Simulation summary

In experiments on MgSiN2 (Pna21), the static permittivity is 10 (powder). According to PBEsol, orthorhombic MgSiN₂ in Pna2₁, no. 33 has a static permittivity of 9.

At the PBE level, Ni₃PtGeSi₃ in Pm, no. 6 (+2% biaxial strain in the (010) plane) shows a longest distance from Pt to its first shell of neighbours of 2.911 Å and a strain normal to the (010) plane of -2.636 %.

In the lab, Ta (P-421m) shows a volume of 18.44 Å³/atom (295 K, diffraction). According to PBEsol, Ta in Fm-3m has a volume of 18 Å³ per atom.

At the PBEsol level, a nanosheet of C (+2.4% biaxial strain in its plane) (remark: doubtful) shows a work function of 4.5 eV.

At the PBEsol level, half-Heusler BiCoZr (remark: without LO-TO splitting) shows a top optical phonon of 223 cm⁻¹.

At the optB88-vdW level, TiSi2O6 in C2 shows a computed band gap of 4.1 eV.

At the PBEsol level, Cu₄OS in P4̄3m, no. 215 (+2% uniaxial strain along [111]) shows a volume of 16 Å³ per atom.

According to PBEsol, Sn₂ZrAg₂Sr in R3m, no. 160 (-0.8% biaxial strain in the (0001) plane) has a density of states within about 0.2 eV of the Fermi level of 0.200 states/eV per atom, an energy relative to the unstrained cell of 1.256 meV/atom and a mean in-plane stress, positive in tension of -1.066 GPa.

According to PBEsol, chalcopyrite AlCuSe₂ has a hole mass (harmonic mean over directions) of 0.314 m_e.

At the PBE level, SnW₂NbSi₅ in Cm, no. 8 (remark: doubtful: it includes the strain energy of another functional's geometry) shows an energy of formation of -0.2 eV per atom.

According to PBE+SOC, a nanosheet of MgSnO₂ (remark: doubtful) has an ionization potential of 3.6 eV.

According to PBEsol, Au2AgGe in P-6m2 has a computed band gap of 0.0 eV.

At the LDA level, Pb2ZrHfO6 in P4mm shows a hole mass (harmonic mean over directions) of 0.570 m_e.

According to PBEsol, VTa₃O₁₀ in Pm, no. 6 (+3% biaxial strain in the (001) plane) has a computed smallest direct gap of 1.524 eV.

At the MACE-MPA-0 (machine-learned potential) level, PtW₃ in Pm3̄m, no. 221 (on the lattice of Ni3Pt) shows a shear modulus (Hill average) of 180.7 GPa, a Young's modulus (Hill average) of 502.8 GPa, an elastic constant C11 of 850.7 GPa, an elastic constant C12 of 731.5 GPa, an elastic constant C44 of 363.3 GPa and a Poisson's ratio (Hill average) of 0.391.

At the MACE-MPA-0+D3(BJ) (machine-learned potential) level, AgNaK₄Cl₆ in Cmmm, no. 65 (+3.38% shear strain between [010] and [001]) shows an energy relative to the unstrained cell of 0.624 meV/atom and a shear stress of 0.216 GPa.

At the r2SCAN level, Mn₃Nb₃Li₄Te₂O₁₆ in Cm, no. 8 (+2.4% uniaxial strain along [010]) (remark: not the ground state) shows a net moment of 0.5 μB per atom.

At the AM05 level, MoTiN₂ in P6₃/mmc, no. 194 shows an energy of formation of -1.3 eV per atom.

At the PET-OMAD-S (machine-learned potential) level, a nanosheet of SnSb₂S₂Te₂ (+1% biaxial strain in its plane) shows a lowest optical phonon at the zone centre (negative if imaginary) of 26.37 cm⁻¹.

At the LDA level, Al₃GaIn₂Sb₆ in Cm, no. 8 shows a hole mass (harmonic mean over directions) of 0.108 m_e.

In experiments on ZnTe (sphalerite, F-43m), the band gap is 2.2 eV. At the GW (G0W0 from PBE) level, ZnTe in P6₂22, no. 180 shows a computed smallest direct gap of 1.171 eV.

At the optB88-vdW level, 2H-WSe₂ (-3.6% biaxial strain in the (0001) plane) shows an energy relative to the unstrained cell of 40.23 meV/atom and a mean in-plane stress, positive in tension of -8.831 GPa.

According to r2SCAN, B2 RuTi in Pm3̄m, no. 221 (+0.8% biaxial strain in the (110) plane) has a density of states within about 0.2 eV of the Fermi level of 0.240 states/eV per atom, a mean Fermi velocity of 6.619 10⁵ m/s, an energy relative to the unstrained cell of 2.238 meV/atom and a mean in-plane stress, positive in tension of 3.064 GPa.

According to r2SCAN, ZnSnN2 in R3m (+2% biaxial strain in the (0001) plane) has a strain normal to the (0001) plane of -1.219 %.

According to PBEsol, BiSmCuO4 in I4mm (+2.4% uniaxial strain along [100]) has a net moment of 0.7 μB per atom.

According to MACE-MPA-0 (machine-learned potential), Co₂MoB₄ in Immm, no. 71 has an energy of formation of -0.4 eV per atom.

As measured, Ge0.25Si0.75 (diamond-type random alloy, Fd-3m) has a highest zone-centre phonon of 502 cm⁻¹ (film, 300 K, Raman scattering). At the LDA level, ordered Ge₀.₂₅Si₀.₇₅ in P3m1, no. 156 (+2% biaxial strain in the (10-10) plane) (remark: without LO-TO splitting) shows a top optical phonon of 479 cm⁻¹.

According to rev-vdW-DF2, ordered PbSe₀.₂₅Te₀.₇₅ in R3̄m, no. 166 (+1.5% uniaxial strain along [11-20]) has a volume of 34 Å³ per atom.

In experiments on BeLiAs (P4/nmm), the volume is 14.57 Å³/atom (diffraction). According to PET-OMat-S (machine-learned potential), BeLiAs in P4/nmm, no. 129 has a volume of 14 Å³ per atom.

At the SCAN level, InAg in P4mm, no. 99 (started as P4mm) (remark: doubtful) shows a density of states within about 0.2 eV of the Fermi level of 0.338 states/eV per atom.

According to PBE, CsNaCd8Bi6 in Pmmm has a density of states within about 0.4 eV of the Fermi level of 0.286 states/eV per atom.

At the LDA level, BiSbS₃ in Cm, no. 8 (remark: doubtful: it includes the strain energy of another functional's geometry) shows an energy of formation of -0.4 eV per atom.